At the hybrid DFT (HSE06) level, lanthanum metaborate (LaB3O6) (space group P21) shows an atomic volume of 8.8 A^3/atom. Experimentally, LaB3O6 (C2/c) has a volume of 10.53 Å³/atom (diffraction).

At the DFT (r2SCAN) level, ScTiAl6 (space group Fm-3m) shows a ΔHf of -0.44 eV/atom.

According to r2SCAN+rVV10, rocksalt cadmium(II) telluride (space group Fm-3m) has a ΔHf of -0.40 eV/atom. As measured, CdTe (zincblende, F-43m) has a formation enthalpy of -22.1 kcal/mol.

At the hybrid DFT (HSE06) level, Mg4V2O9 (space group P-3c1) shows a lattice contribution to the a-axis thermal conductivity at 300 K (HSE06 + BTE) of 4.70 W/m-K, a κph,b (300 K, HSE06 BTE) of 4.70 W/m-K, a c-axis κl at T = 300 K obtained by solving the BTE at the HSE06 level of 5.36 W/m-K, a Λ50 at 300 K (phonon BTE, HSE06) of 23.7 nm, an isotropic average of κl at 300 K in the absence of isotopic disorder (HSE06 Boltzmann transport calculation) of 4.94 W/m-K and a τ_4ph⁻¹/τ_tot⁻¹ for heat-carrying phonons at T = 300 K (HSE06, Boltzmann equation) of 11.1 %.

According to hybrid DFT (HSE06), ZnCo2O4 (space group R3m) has a calculated band gap Eg of 1.47 eV. Measurements on ZnCo2O4 (Fd-3m) find an optical gap of 2.26 eV (film, optical transmission).

According to r2SCAN+U, Tl3MnO3 (space group P-1) has a largest atomic magnetic moment of 3.20 μ_B, a Js of 0.00 T and an energy advantage of parallel spin alignment over the best alternative arrangement of -11 meV per magnetic atom.

At the r2SCAN+U level, FeTi6SbO16 (space group C2/m) shows a bulk modulus K of 226 GPa.

According to DFT (r2SCAN), LiTlPbO4 (space group Imma) has a ρ of 7.98 g/cm^3, a formation energy with respect to competing phases of 24 meV atom⁻¹ and a cohesive energy of 3.69 eV/atom.

According to r2SCAN+U, strontium tungsten oxide (SrWO4) (space group Ia-3d) has a rigidity modulus of 20 GPa and an elastic modulus of 53 GPa.

At the r2SCAN+rVV10 level, CoIr2S4 (space group Fd-3m) shows an atomic volume of 17.0 A^3/atom.

At the DFT (r2SCAN) level, La2Be2TiO7 (space group P-421m) (temperature: 300) shows a phonon thermal conductivity along the c axis at 300 K from r2SCAN Boltzmann transport calculations of 4.90 W/m-K.

At the hybrid DFT (HSE06) level, CuPd3O4 (space group Pmna) (temperature: 300) shows a τ_4ph⁻¹/τ_tot⁻¹ for heat-carrying phonons at T = 300 K (HSE06, Boltzmann equation) of 6.5 % and a Λ50 at 300 K (phonon BTE, HSE06) of 212.7 nm.

According to DFT (r2SCAN), LiSc3As2TeS (space group R3m) has an atomic volume of 21.1 A^3/atom.

At the r2SCAN+U level, MgMnTi3O8 (space group R3m) shows a rigidity modulus of 50 GPa and an elastic modulus of 133 GPa.

At the DFT (r2SCAN) level, ZnBe2Se2S (312) (space group Imm2) shows a surface formation energy of 0.55 J/m^2.

At the r2SCAN's bands fitted to HSE06's (with spin-orbit coupling) level, Te8S (space group C2) (temperature: 600, bands: hse06, carriers: holes, doping: 19) shows an Eg used (HSE06+SOC) of 0.47 eV.

According to hybrid DFT (HSE06), calcium metatantalate (CaTa2O6) (space group P-31m) has a total magnetic moment per atom of 0.00 μ_B/atom.

At the HSE06+D3 level, β-GaSe (space group P63/mmc) shows a ΔHf of -0.67 eV/atom. In experiments on GaSe (phase not stated), the formation enthalpy is -38 kcal/mol, or -0.824 eV/atom (298 K).

At the PBEsol, with HSE06's band energies level, BeGeN2 (space group P-4m2) (carriers: electrons) shows an acoustic phonon contribution to electron resistivity (to the nearest 5%) of 15 % and a conduction-band density-of-states mass from the HSE06 band structure of 0.42 m₀.

At the DFT (r2SCAN) level, NaMnSe2 (space group R-3m) shows a total magnetic moment per atom of 1.00 μ_B/atom.

According to DFT (r2SCAN), SrB5C (space group P4mm) has a smallest principal plasma frequency ħω_p of 4.96 eV, a ratio of the second-largest to the largest principal plasma energy of 1, a solar-weighted absorptance of a planar surface of 35 %, a T_vis (daylight, 10 nm thick film) of 92 %, a Q_LSP (−ε′/ε″) at 633 nm of 3.02 and a reflectivity at 633 nm of 75 %.

At the DFT (r2SCAN) level, BaPt3Si (space group P4mm) shows an electrical resistivity due to phonon scattering at 300 K in the direction of highest conductivity, calculated with r²SCAN of 12.40 uOhm cm, a ρ_max/ρ_min over crystal directions in r2SCAN of 1.22, a phonon contribution to the resistivity at 77 K (Ziman formula, r2SCAN meta-GGA) of 2.76 uOhm cm, a temperature coefficient of resistivity (TCR) due to electron-phonon scattering at 300 K, calculated with r2SCAN of 0.357 % per K, a Drude mean free time of electrons at 300 K from the r2SCAN functional of 30.5 fs and an intraband plasma energy at the r2SCAN level of 3.37 eV.

According to hybrid DFT (HSE06), Be4AlAsSe4 (space group Cmc21) has a calculated minimum direct energy gap of 3.66 eV, a bandgap calculated with spin–orbit coupling (SOC) of 3.31 eV, a ρ of 4.14 g/cm^3 and a formation energy with respect to competing phases of 45 meV atom⁻¹.

At the r2SCAN+rVV10 level, MgCdP4 (space group F222) shows a bulk modulus K of 54 GPa.

At the DFT (r2SCAN) level, SnWO4 (space group P213) shows a total magnetic moment per atom of 0.00 μ_B/atom.

According to DFT (r2SCAN), TiW3Re2 (space group P-3m1) has an average interband ε2 from 800 to 2500 nm of 57.4, an average C_abs/V of a small sphere in water (λ = 700–1350 nm) of 3.7 μm² per μm³ and an average C_abs/V of a small sphere in water (λ = 400–700 nm) of 10.2 μm² per μm³.

At the hybrid DFT (HSE06) level, Y2MnO5 (space group C2/m) shows a calculated band gap Eg of 3.34 eV.

At the harmonic phonons (r2SCAN+rVV10, with PBEsol+U's Born charges) level, AgCrP2S6 (space group P-31c) shows a frequency of the lowest-lying optic mode at the Brillouin-zone centre (r²SCAN, imaginary taken as negative) of 23 1/cm, a highest Γ-point phonon frequency without LO-TO splitting (r2SCAN) of 572 1/cm, a lowest r2SCAN vibrational frequency among modes that double the unit cell (negative for an imaginary mode) of 16 1/cm, a frequency of the most unstable phonon mode from r2SCAN (negative, or 0 if all modes are stable) of 0 1/cm, a phonon cutoff frequency from r2SCAN of 586 1/cm and a mode-averaged phonon frequency ω_avg from the r2SCAN meta-GGA of 261 1/cm. Experiment gives AgCrP2S6 (P2/c) a highest zone-centre phonon of 654.3 cm⁻¹ (300 K, Raman scattering).

At the r2SCAN+rVV10 level, W3O6(P2O7) (space group Amm2) shows a ΔHf of -2.31 eV/atom.

According to a calculation of effective masses (r2SCAN on HSE06's structure, without spin-orbit coupling), Hf2ON2 (space group P1) has an absolute CBM offset between spin channels of 0.00 eV, an energy separation to the next conduction band at the CBM of 0.76 eV, a minimum splitting between the top two valence bands near the VBM of 0.16 eV, a hole effective mass in the lightest direction of 1.27 m₀, a largest principal effective mass of holes of 6.13 m₀ and an energy separation between the VBM and the opposite-spin valence band edge of 0.00 eV.

According to r2SCAN+rVV10, Sn4AsP3 (space group P-3) has a ΔHf of -0.05 eV/atom.

According to r2SCAN+rVV10, CuAsTeSe (space group P21/m) has a total magnetic moment per atom of 0.00 μ_B/atom.